{"formula": "La4Te3", "sg": "I-43d, #220", "xc": "DFT (r2SCAN)", "enthalpy of formation [eV atom⁻¹]": -1.5}
{"formula": "Ba3Al2N4", "sg": "Pnna, #52", "xc": "hybrid DFT (HSE06)", "enthalpy of formation [eV atom⁻¹]": -1.0}
{"formula": "CsCl-type ScZn", "xc": "DFT (r2SCAN)", "enthalpy of formation [eV atom⁻¹]": -0.4, "measured": "formation enthalpy -83 kJ/mol (298 K, high-temperature direct synthesis calorimetry)"}
{"formula": "Rb2Zn2O3", "sg": "C2/m, #12", "xc": "vdW-DF3-opt2", "enthalpy of formation [eV atom⁻¹]": -1.5}
{"formula": "Sr8Sb10O27", "sg": "R-3, #148", "xc": "DFT (r2SCAN)", "enthalpy of formation [eV atom⁻¹]": -2.0}
{"formula": "Ti3Pt2Zn", "sg": "P-3m1, #164", "xc": "DFT (r2SCAN)", "enthalpy of formation [eV atom⁻¹]": -0.8}
{"formula": "YCoSi2", "sg": "Cmcm, #63", "xc": "DFT (r2SCAN)", "enthalpy of formation [eV atom⁻¹]": -0.7}
{"formula": "HfNiAl", "sg": "P-62m, #189", "xc": "DFT (r2SCAN)", "enthalpy of formation [eV atom⁻¹]": -0.7}
{"formula": "K2HgSnSe4", "sg": "I-42m, #121", "xc": "DFT (r2SCAN)", "enthalpy of formation [eV atom⁻¹]": -0.9}
{"formula": "C14Cl2F8", "sg": "P2_1/c, #14", "xc": "r²SCAN+D4", "enthalpy of formation [eV atom⁻¹]": -0.6}
{"formula": "Ti2Si2O7", "sg": "C2/m, #12", "xc": "DFT (PBEsol)", "enthalpy of formation [eV atom⁻¹]": -2.8}
{"formula": "NaAlO2", "sg": "Pna2_1, #33", "xc": "DFT (r2SCAN)", "enthalpy of formation [eV atom⁻¹]": -2.8, "measured": "formation enthalpy -273 kcal/mol (298 K)"}